In experiments on Gd2SrO4 (Pnma), the volume is 15.12 Å³/atom (diffraction). When Gd2SrO4 (Pnma) is calculated with HSE06 hybrid DFT, the V/N is 15.2 Å3/atom.
We ran the RPA on a reaction (on r2SCAN's orbitals) on RuLa2 (Pnma) and found that its reaction energy ΔE for La(s) release (RPA) is 0.16 eV per La atom.
When Pt6MnMo (P4/mmm) is calculated with r2SCAN+DMFT at 600 K with a fixed double counting, paramagnetic, the E_g (DMFT, paramagnetic) is 0.0 eV, the largest single-axis instantaneous local moment from dynamical mean-field theory is 4.17 μB and the max. long-lived local moment m_z (DMFT, PM phase) is 4.08 μB.
When Bi2SiO5 (Cmc21) is calculated with r2SCAN+rVV10, the shear modulus μ is 53 GPa and the E is 133 GPa.
When the (312) face of chalcopyrite SnCdSb2 is calculated with r2SCAN+rVV10, the surface energy γ is 0.61 J/m2.
We ran r2SCAN meta-GGA on the (001) face of gittinsite (ZrCaSi2O7) and found that its surface energy γ is 1.85 J/m2.
We ran r2SCAN+rVV10 on the (01-14) surface of Hg3Te2S (P3m1) and found that its surface energy γ is 0.25 J/m2.
When HgPdTeO6 (P-31c) is calculated with r2SCAN+rVV10, the K_0 is 132 GPa.
We ran diffusion Monte Carlo on cohesion (with LDA's fixed nodes) on Mg2P2Se6 (R-3) and found that its diffusion Monte Carlo cohesive energy is 3.27 eV atom⁻¹.
We ran PBEsol+DMFT at 600 K with a fixed double counting, paramagnetic on Ti4Ca4O11 (P1) (double counting: fixed, bands: pbesol, kelvin: 600) and found that its E_g (DMFT, paramagnetic) is 0.0 eV, its ratio of the DMFT effective mass to the band mass is 1.39, its γ_DMFT per f.u. is 44.4 mJ/(mol K²), its max. long-lived local moment m_z (DMFT, PM phase) is 0.29 μB and its largest single-axis instantaneous local moment from dynamical mean-field theory is 1.319 μB.
When the (11-21) face of Fe7Mn2 (P-3m1) is calculated with r2SCAN meta-GGA, the surface energy γ is 2.27 J/m2.
We ran r2SCAN+U+rVV10 on V2Zn2CuO8 (P-1) and found that its V/N is 11.9 Å3/atom.
When AlGaCo2 (P4/mmm) is calculated with r2SCAN with spin-orbit coupling, self-consistent, the magnetic anisotropy energy density K calculated self-consistently with r²SCAN is -0.15 MJ/m³ and the magnetocrystalline anisotropy energy per magnetic site in r2SCAN with self-consistent spin-orbit coupling is -0.022 meV.
We ran r2SCAN meta-GGA on the (111) face of half-Heusler RuNbSb (F-43m) (remark: may be polar) and found that its surface energy γ is 1.98 J/m2.
When AgSbTe (Pnma) is calculated with r2SCAN+rVV10, the heat of formation is -0.01 eV atom⁻¹.
When Ta2VC2 (R-3m) is calculated with r2SCAN+DMFT at 600 K with a fixed double counting, paramagnetic, the E_g (DMFT, paramagnetic) is 0.0 eV, the ratio of the DMFT effective mass to the band mass is 1.10, the γ_DMFT per f.u. is 4.0 mJ/(mol K²), the largest single-axis instantaneous local moment from dynamical mean-field theory is 1.73 μB and the max. long-lived local moment m_z (DMFT, PM phase) is 0.06 μB.
When Co6Zn2Sr12O25 (C2/m) (temperature: 1200) is calculated with PET-OMat, by classical dynamics at 300 K, the linear thermal expansivity at 300 K by molecular dynamics using a universal machine-learned force field is 21.5 ×10⁻⁶ K⁻¹.
We ran PBEsol+DMFT at 600 K with a fixed double counting, paramagnetic on kagome Fe3Sn2 (R-3m) and found that its E_g (DMFT, paramagnetic) is 0.0 eV, its ratio of the DMFT effective mass to the band mass is 4.25, its γ_DMFT per f.u. is 152.1 mJ/(mol K²), its largest single-axis instantaneous local moment from dynamical mean-field theory is 2.29 μB and its max. long-lived local moment m_z (DMFT, PM phase) is 1.71 μB.
In the lab, LaPd2Ga3 (P6/mmm) shows a volume of 18.29 Å³/atom (diffraction). We ran r2SCAN+rVV10 on LaPd2Ga3 (P6/mmm) and found that its V/N is 18.1 Å3/atom.
When the (310) face of Th3CaN4 (Pm-3m) is calculated with r2SCAN+rVV10, the surface energy γ is 1.60 J/m2.
We ran r2SCAN meta-GGA on TiHf4N5 (R-3m) and found that its density ρ is 12.33 g cm⁻³, its signed distance to the hull of all other phases (positive above) is 44 meV/atom, its atomization energy per atom is 7.29 eV atom⁻¹ and its DOS(E_F) is 0.33 per eV per atom.
When Co2TiZr (Fm-3m) is calculated with r2SCAN meta-GGA, the net magnetic moment μ is 0.46 Bohr magnetons per atom.
When Th2NiC (Cmcm) is calculated with the RPA on the volume (on r2SCAN's orbitals), the V_0 (RPA) is 20.38 Å3/atom.
In the lab, Sb2O3 (phase not stated) shows a cohesive energy of 4.14 eV per atom (heats of formation). When valentinite (Sb2O3) is calculated with diffusion Monte Carlo on cohesion (with LDA's fixed nodes), the diffusion Monte Carlo cohesive energy is 4.14 eV atom⁻¹.